| Crystal | Symmetry | System | Theory | Average volume per atom [A^3/atom] | measured |
|---|---|---|---|---|---|
| B₄N₂PAs | R3m, no. 160 | ε_[0001] = -1%, uniaxial | hybrid DFT (HSE06) | 9 | - |
| CoSi₂ | I4/mcm, no. 140 | at 3 GPa | SCAN+rVV10 | 11 | CoSi2 (Fm-3m) at ambient pressure: volume 12.87 Å³/atom (diffraction) |